First-principles data

With PET-MAD-S 1.6 (machine-learned potential), we obtain for tetragonal PtS (under biaxial strain of -0.75% in the (001) plane) an average volume per atom of 18.5 Å^3/atom. In experiments on unstrained PtS (P42/mmc), the volume is 18.36 Å³/atom (diffraction).
Calculations on MgYAuPb (F-43m) (+2% biaxial strain in the (001) plane) with DFT-PBE yield an average volume per atom of 24.0 Å^3/atom.
With DFT-PBEsol, we obtain for Sc2InAl2N5 (Imm2) (ordering with Imm2 symmetry, 68% of pairs unlike) an average volume per atom of 10.4 Å^3/atom.
With PET-MAD-S 1.6 (machine-learned potential), we obtain for α-Ti (P6_3/mmc) (under biaxial strain of -0.8% in the (10-10) plane) an average volume per atom of 17.3 Å^3/atom. Experimentally, unstrained Ti (P63/mmc) has a volume of 17.64 Å³/atom (diffraction).
With rigid-ion Morse (force field), we obtain for GeSi3O8 (C2) an average volume per atom of 14.5 Å^3/atom.
Calculations on Ba3Zr2TiO9 (P4/mmm) (+0.5% strain applied along the [110] axis) with rigid-ion Morse (force field) yield an average volume per atom of 14.2 Å^3/atom.
With DFT-PBE, we obtain for Ge2Sn (P3m1) an average volume per atom of 27.9 Å^3/atom.
With PBE+D4, we obtain for AuCu2I3 (P3m1) (-1.2% strain applied along the [11-20] axis) an average volume per atom of 29.0 Å^3/atom.